Simulation summary

Compound	Symmetry	Case	Method	Remark	Result	experiment
Na4InFe3O8	C2/m, monoclinic	-	r²SCAN	-	largest local spin magnetic moment μ_spin 4.120 Bohr magnetons	-
wurtzite GaN	P63mc	-	PBEsol	-	C33 381.2 GPa; C44 91.09 GPa; Poisson's ratio (Hill) 0.262; empirically predicted hardness H_V 16.12 GPa; longitudinal sound speed in the polycrystalline material 7.357 km s⁻¹; speed of sound (shear waves, polycrystal) 4.180 km s⁻¹	C33 = 398 GPa (wurtzite), C44 = 105 GPa (wurtzite, single crystal, bulk), Poisson's ratio = 0.23 (wurtzite), microindentation hardness = 12 GPa (300 K), longitudinal speed of sound = 7.8 km/s (from the single-crystal elastic constants), transverse speed of sound = 4.44 km/s (from the single-crystal elastic constants)
PbZnSSe	P4/mmm, tetragonal	-	rSCAN	-	DOS within ~0.2 eV of E_F 0.172 states/eV per atom; average v_F 7.743 10⁵ m/s	-
Ga2PCl	Pmn21, orthorhombic	-	r²SCAN	doubtful: it includes the strain energy of another functional's geometry	formation energy from the elements -0.48 eV/atom	-
Y6Mn14Fe9	Fm-3m	-	PBE	-	largest local spin magnetic moment μ_spin 2.190 Bohr magnetons	-
NiPt	R-3m, rhombohedral	-	PW91	doubtful: it includes the strain energy of another functional's geometry	formation energy from the elements 0.01 eV/atom	NiPt (P4/mmm): formation enthalpy = -19 kJ/mol (298 K, calorimetry)
HfAu2	I4/mmm, tetragonal	-	MACE-MPA-0 (machine-learned potential)	without LO-TO splitting	highest Γ-point phonon frequency 149 cm^-1	-
NbRuN2Br2	P-6m2, hexagonal	-	PBEsol	-	net spin moment 0.58 μB per atom	-
Se	P21/c	-0.5% biaxial strain in the (001) plane	PBEsol+D3(BJ)	-	theoretical band gap E_g 1.16 eV	unstrained Se (β, P21/c): band gap = 1.74 eV
TiO2	P42/nmc, tetragonal	in the unit cell of HfO2	AM05	-	effective mass of electrons 0.69 m_0	unstrained TiO2 (anatase, I41/amd): electron mass = 1 m_e (single crystal)
Ga2Al2SnO8	C2/m, monoclinic	-	HSE06@PBE	-	theoretical direct gap E_g,dir 4.840 eV	-
Pt3TeSe5	P31m, trigonal	-3% uniaxial deformation along [11-20]	rev-vdW-DF2	-	cell parameter a 6.644 Å; cell parameter along the c axis 5.126 Å; mass density 9.587 g/cm^3; mean nearest-neighbour distance 2.542 Å; smallest first-neighbour distance of selenium 2.522 Å; longest Se bond length in the first coordination shell 2.564 Å	-
Ge2NF	Aem2, orthorhombic	at p = 3 GPa	PBE0@PBE	-	theoretical direct gap E_g,dir 2.041 eV	-
LaTi2SbO6	Cm, monoclinic	at p = 8 GPa	PBEsol	-	theoretical band gap E_g 0.00 eV	-
SnGe3Si8	P3m1, trigonal	+2% uniaxial deformation along [0001]	GFN1-xTB (tight binding)	-	elastic strain energy 3.305 meV/atom; axial stress under uniaxial loading (tensile positive) 2.277 GPa	-
AlBP2	Cm, monoclinic	-	PBE	-	mean first-shell distance at the P site 1.904 Å	-